Calculated properties

1. Ti4C3N in Pm-3m: r²SCAN atomic volume 9.9 Å3/atom
2. NaCl-type NaI, +2.4% biaxial strain in the (001) plane: MACE-MPA-0 (machine-learned potential) atomic volume 36.1 Å3/atom [lab value: unstrained NaI (Fm-3m): volume = 33.90 Å³/atom (diffraction)]
3. SnHfPb₂O₆ in Pmm2, #25, +2% biaxial strain in the (010) plane: PBE atomic volume 14.8 Å3/atom
4. Cu₂AgCo in P2, #3: EAM (force field) atomic volume 13.3 Å3/atom